DFT results

compound & symmetry & lab value & theory & result \\
\hline
Al$_5$C$_3$N & P6$_3$/mmc & Al5C3N (alloy, P63/mmc): band gap = 2.2 eV & HSE06 & calculated least direct gap 3.08 eV; calculated band gap with spin-orbit coupling 2.31 eV \\
Cs$_4$NpO$_5$ & I4 & - & HSE06 & calculated least direct gap 3.65 eV \\
ReHCl6 & P-1 & - & HSE06 & calculated least direct gap 1.36 eV \\
CFO$_2$Rb & P2$_1$/m & - & HSE06 & calculated least direct gap 7.09 eV; calculated band gap with spin-orbit coupling 7.00 eV \\
AlAsS$_4$ & I-4 & - & HSE06 & calculated least direct gap 3.01 eV; calculated band gap with spin-orbit coupling 2.67 eV \\
AgLa$_2$ScTe$_5$ & Cmc2$_1$ & - & HSE06 & calculated least direct gap 0.67 eV; calculated band gap with spin-orbit coupling 0.55 eV; calculated least direct gap with spin-orbit coupling 0.55 eV \\
CsLiNaSb & P2$_1$/m & - & HSE06 & calculated least direct gap 1.22 eV; calculated band gap with spin-orbit coupling 1.14 eV; calculated least direct gap with spin-orbit coupling 1.14 eV \\
Lu$_4$O$_9$Sr$_3$ & R3 & - & HSE06 & calculated least direct gap 4.97 eV; calculated band gap with spin-orbit coupling 4.93 eV; calculated least direct gap with spin-orbit coupling 4.93 eV \\
C$_{13}$H$_{14}$O$_3$S & P-1 & - & HSE06 & calculated least direct gap 4.45 eV; calculated band gap with spin-orbit coupling 4.41 eV \\
H$_6$Li$_4$Tc & C2/c & - & HSE06 & calculated least direct gap 1.61 eV \\
Ca$_2$Cs$_3$I$_7$ & I4/mmm & - & HSE06 & calculated least direct gap 4.98 eV; calculated band gap with spin-orbit coupling 4.54 eV; calculated least direct gap with spin-orbit coupling 4.63 eV \\
Br$_{10}$Cs$_4$Ge$_3$ & I4/mmm & - & HSE06 & calculated least direct gap 1.26 eV; calculated band gap with spin-orbit coupling 1.18 eV \\
AsBa$_2$GaTe$_5$ & Cmc2$_1$ & - & HSE06 & calculated least direct gap 1.46 eV; calculated band gap with spin-orbit coupling 1.15 eV; calculated least direct gap with spin-orbit coupling 1.20 eV \\
BaMgF4 & Cmcm & BaMgF4 (Cmc21): optical gap = 9.5 eV (absorption onset from transmission and excitation spectra) & HSE06 & calculated least direct gap 9.41 eV; calculated band gap with spin-orbit coupling 9.38 eV \\
Li$_5$O$_4$Sb & P2$_1$/m & - & HSE06 & calculated least direct gap 4.43 eV; calculated band gap with spin-orbit coupling 4.08 eV; calculated least direct gap with spin-orbit coupling 4.42 eV \\
CdCl$_2$EuH$_2$O$_2$ & P3m1 & - & HSE06 & calculated least direct gap 0.67 eV \\
GaNb2F11 & Ibam & - & HSE06 & calculated least direct gap 3.79 eV; calculated band gap with spin-orbit coupling 3.74 eV \\
SrCr4S7 & P21 & - & r2SCAN & calculated least direct gap 1.05 eV \\
silicon (Si) & P222$_1$ & Si (diamond, Fd-3m): band gap = 1.11 eV (298 K); Si (phase not stated): smallest direct gap = 3.4 eV (4.2 K, at the Γ point) & HSE06 & calculated least direct gap 1.73 eV; calculated band gap with spin-orbit coupling 1.44 eV \\
O$_{18}$Ru$_7$Sr$_2$ & P-1 & - & HSE06 & calculated least direct gap 1.15 eV \\
HfK$_2$O$_6$Sb$_2$ & P-3m1 & - & HSE06 & calculated least direct gap 4.58 eV; calculated band gap with spin-orbit coupling 3.96 eV; calculated least direct gap with spin-orbit coupling 4.47 eV \\
Mg2FeF6 & P42/mnm & - & HSE06 & calculated least direct gap 4.41 eV \\
C$_5$H$_8$O$_3$S$_2$ & P2$_1$/c & - & HSE06 & calculated least direct gap 4.12 eV; calculated band gap with spin-orbit coupling 4.07 eV \\
Co$_3$MnO$_{16}$P$_4$ & Pm & - & HSE06 & calculated least direct gap 2.34 eV \\